[HSE06] ZnIrCa4 (001) (C2/c, #15), 8.2 Å thick film: calculated Eg = 0.00 eV
[HSE06] IrRuTaMg (110) (F-43m, #216), 6.6 Å thick film: calculated Eg = 0.00 eV
[HSE12] RuNbGe (11-20) (P-6m2, #187), 6.4 Å thick film: calculated Eg = 0.00 eV
[HSE06] AuCa2P (Cm, #8): calculated Eg = 0.88 eV
[GW (G0W0 from r2SCAN)] Ga2AlLi3O6 (Cm, #8): calculated Eg = 3.48 eV
[HSE06] Ga3Ni9BC2 (P-3m1, #164): calculated Eg = 0.00 eV
[optB86b-vdW] SnGe2SeTe2 (Cm), (010) surface, 4.2 Å film (remark: doubtful: the k-mesh, or the interpolation on it, may be too coarse): calculated Eg = 0.60 eV
[HSE06] Al3Zr5 (101) (I4/mcm, #140), 7.2 Å thick film: calculated Eg = 0.00 eV
[r2SCAN-L] AuAgNi8La4Sb6 (I-42m, #121): calculated Eg = 0.00 eV
[HISS] Hf3Se (110) (Cmcm, #63), 10.1 Å thick film: calculated Eg = 0.00 eV
[BEEF-vdW] LiKS (11-20) (P6_3/mmc, #194), 8.3 Å thick film: calculated Eg = 2.13 eV
[GGA-PBEsol] Y2Al3Si2 (C2/m), (001) surface, 19.3 Å film: calculated Eg = 0.00 eV
[r²SCAN] Pd2ZrSb (10-10) (P6_3/mmc, #194), 3.8 Å thick film: calculated Eg = 0.00 eV
[HSEsol] KHO (P2_1/c, #14): calculated Eg = 5.48 eV
[optB88-vdW] GaRu2W (P4/mmm, #123): calculated Eg = 0.00 eV
[HSE06] Fe3Co2Pd (P4/mmm), (110) surface, 7.7 Å film: calculated Eg = 0.00 eV
[HSE06] perovskite MnGdO3 (001), 10.6 Å thick film (remark: not the ground state): calculated Eg = 0.85 eV; vs observed: bulk MnGdO3 (Pnma): band gap = 1.2 eV (UV-visible absorption)
[PBEsol+DMFT] VBa2O4 (001) (I4/mmm, #139), 13.3 Å thick film: calculated Eg = 0.00 eV
[HSE06] LaCsTe2 (11-20) (R-3m, #166), 7.0 Å thick film: calculated Eg = 1.83 eV
[rev-vdW-DF2] Hg4TeSO8 (P2), sheet, 2 layers: calculated Eg = 1.55 eV
[GGA-PBEsol] AgPdZr (11-20) (P6_3/mmc, #194), 4.7 Å thick film: calculated Eg = 0.00 eV
[GAM] Sn2NiMg (100) (Cmmm, #65), 11.5 Å thick film: calculated Eg = 0.00 eV
[GGA-PBEsol] Pt3HfMg2 (10-10) (P-3m1, #164), 3.9 Å thick film: calculated Eg = 0.00 eV
[r2SCAN+SOC] Pd2PtMg3 (P4/mmm, #123): calculated Eg = 0.00 eV
[GGA-PBEsol] Co2PtNi2, (001) film, about 8 Å thick ({110} on the underlying tetragonal axes), with Pd for the outermost Co: calculated Eg = 0.00 eV
[HSE06] AlAgYCa (110) (F-43m, #216), 5.1 Å thick film: calculated Eg = 0.00 eV
[r²SCAN] BaNb2O6 (C2/m): calculated Eg = 3.94 eV; vs observed: BaNb2O6 (C2221): band gap = 3.77 eV (powder, diffuse reflectance)
[HSE12s] ordered K0.5Na0.5GeAs, (11-20) film, about 8 Å thick, with silver in place of the outermost sodium (remark: doubtful: the cells may differ in a second way, such as a distortion that only some of them made, so their differences needn't come from the stated change): calculated Eg = 0.94 eV
[HSE12] RhRu4Ti5 (110) (P4/mmm, #123), 8.6 Å thick film: calculated Eg = 0.00 eV
[HSE06] GaPd2Y (110) (Pnma, #62), 7.6 Å thick film: calculated Eg = 0.00 eV
[LDA] Zn4SbP3I4 (Cm, #8): calculated Eg = 0.00 eV
[r²SCAN] Ge2Sb2Se5 (Cm, #8) (remark: doubtful: the gap is so narrow that the bands may be crossed or inverted): calculated Eg = 0.09 eV